Computed values

MnFe2CoPt2 (space group P4mm) / LDA (remark: doubtful) / magnetic moment 0.82 μB/atom
Hf4RhCu (space group P4/mmm), neutral Rh-on-Hf antisite (next to 9 Hf and 4 Rh), 24-atom cell, from the pure elements / r²SCAN / formation enthalpy 0.24 eV
Y2Cu2GeSn (space group P3m1) / MACE-MPA-0 (machine-learned potential) / cell volume per atom 20.5 A^3/atom
PtAgF4 (space group Fmmm, orthorhombic), Rh_{Pt}, 1 in 4 / PBEsol / lattice constant a 7.858 angstrom / cell length b 8.082 angstrom / length of lattice vector c 10.57 angstrom / average of the 4 shortest interatomic distances from the doping site 1.920 angstrom / atomic volume change ΔΩ/Ω_0 -0.537 %
Hg7ZnAsTe7 (space group Cm, monoclinic), far pair / HSE06 (remark: doubtful: it includes the strain energy of another functional's geometry) / pair interaction energy E_int (negative values indicate attraction) -0.042 eV
Ga(010) slab (space group Cmcm, orthorhombic), 12.0 Å film / TM (remark: doubtful: it includes the strain energy of another functional's geometry) / surface energy σ 0.92 J m⁻² [lab value: Ga (Cmce): mean surface energy = 0.767 J/m² (283 to 293 K)]
Mn7InN2 (space group P4/mmm), neutral Mn vacancy (site 3 of 4), 40-atom cell / PBEsol (remark: doubtful) / near-Fermi-level density of states (DOS, window half-width ≈ 0.4 eV) 0.929 states/eV per atom / spin polarization P close to the Fermi level -26.41 % / net spin magnetic moment per cell 21.34 μ_B / max. atomic spin moment m_s 2.645 μ_B
MnCo4Ni2 (space group Cm, monoclinic) / r²SCAN / near-Fermi-level density of states (DOS, window half-width ≈ 0.4 eV) 0.960 states/eV per atom / spin polarization P close to the Fermi level -68.74 % / max. atomic spin moment m_s 3.431 μ_B
ZrSHCl (space group R3m), sheet, 2 layers / GLLB-SC / hole effective mass (harmonic mean over directions) 0.620 m₀
Lu2ScAlO6 (space group C2/m, monoclinic), Zr_{Sc}, 1 in 4 / r2SCAN+D3(BJ)-ATM / net spin magnetic moment per cell 1 μ_B / max. atomic spin moment m_s 0.305 μ_B
Li6UO6 (space group R-3m, rhombohedral), Cl_{O}, 1 in 24 / r²SCAN / calculated width of the largest electronic gap close to E_F 1.962 eV / calculated E_LUMO − E_HOMO 0.286 eV
La2Au4Ag3, (001) film, about 7 Å thick (on the ordered crystal's own axes) / PBEsol / near-Fermi-level density of states (DOS, window half-width ≈ 0.2 eV) 0.518 states/eV per atom
PdNb2Te6 (space group C2/m, monoclinic), sheet, 2 layers / mTASK / near-Fermi-level density of states (DOS, window half-width ≈ 0.2 eV) 0.223 states/eV per atom
NbCr2Se6, V_{Se}[0] (next to 1 Cr and 2 Nb) in a sheet, 27-atom cell / LDA / near-Fermi-level density of states (DOS, window half-width ≈ 0.4 eV) 0.516 states/eV per atom / spin polarization P close to the Fermi level 13.91 % / net spin magnetic moment per cell 9.933 μ_B / max. atomic spin moment m_s 2.431 μ_B
BaCuAs (space group P213), (001) surface, 16.5 Å film / PBEsol / ionization energy 2.97 eV
CaNiSiGe2(100) slab (space group I4mm, tetragonal), 8.4 Å film / vdW-DF-cx / calculated energy gap 0.00 eV
CsHgBiF6(11-20) slab (space group P312, trigonal), 9.4 Å film / PBEsol / surface energy σ 0.19 J m⁻²
NbVMo2(110) slab (space group Fm-3m, cubic), 8.8 Å film / HSE06 / WF 4.58 eV
rhombohedral Ba2BiTaO6 / optB88-vdW / calculated width of the largest electronic gap close to E_F 2.598 eV / calculated E_LUMO − E_HOMO 2.598 eV [lab value: Ba2BiTaO6 (R-3): band gap = 3.2 eV (film, 40 nm, optical absorption)]
InAl3B2P6 (space group P3m1, trigonal), Si_{Al} (site 1 of 3), 1 in 9 / B3PW91 (remark: doubtful: the moment doesn't fit the electron count, so bands are partly filled on this k-mesh) / net spin magnetic moment per cell 0.500 μ_B / max. atomic spin moment m_s 0.018 μ_B
ScRu2Bi (space group Fm-3m) / PBEsol / ν_VRH 0.278 / polycrystalline longitudinal sound velocity 5.133 km s⁻¹ / polycrystalline transverse sound velocity 2.846 km s⁻¹ / θ_D from elastic constants 370.1 K
2H-AgAlO2 / r2SCAN+rVV10 / calculated width of the largest electronic gap close to E_F 1.910 eV / calculated E_LUMO − E_HOMO 1.910 eV [lab value: AgAlO2 (Pna21): band gap = 2.95 eV (powder)]
Y8PtSe3S4 (space group R-3m, rhombohedral) / LDA / near-Fermi-level density of states (DOS, window half-width ≈ 0.4 eV) 0.493 states/eV per atom
LuScGe2 (space group Pm, monoclinic) / SOGGA / cell volume per atom 19.4 A^3/atom
InAl2P2Sb (space group I-4m2), (100) surface, 4.1 Å film / sX-LDA / electron affinity 3.67 eV
Hf5TaAg2 (space group P-4m2, tetragonal) / PET-OMAD-S (machine-learned potential) / bulk modulus B 121 GPa
LaCo2As2 (space group I4/mmm), (101) surface, 11.2 Å film / optB86b-vdW / WF 4.58 eV
CaO3(010) slab (space group Aea2, orthorhombic), 9.1 Å film / PBEsol / ionization energy 4.92 eV
In3GaS4Te2 (space group Cm), neutral S interstitial, 30-atom cell, from the pure elements / HSE06 (remark: doubtful: it includes the strain energy of another functional's geometry) / formation enthalpy 0.32 eV
Pb6S2Se3Te (space group P-3m1, trigonal), V_{Se}[0] (site 1 of 2), 48-atom cell, from the pure elements / r²SCAN / formation enthalpy 2.51 eV
La3InGe (space group Fmmm) / LAK / near-Fermi-level density of states (DOS, window half-width ≈ 0.4 eV) 0.753 states/eV per atom
zinc-blende GaN (space group F-43m, cubic) / HSE06 / onset energy of strong light absorption (abs. coeff. 10/μm) 4.694 eV / reflectance at 589 nm 14.32 % / refractive index at 589 nm 2.218 / k at 589 nm 0.000 / refractive index at 193 nm 2.642 / k at 193 nm 0.386 [lab value: refractive index = 2.3 (zinc blende, infrared)]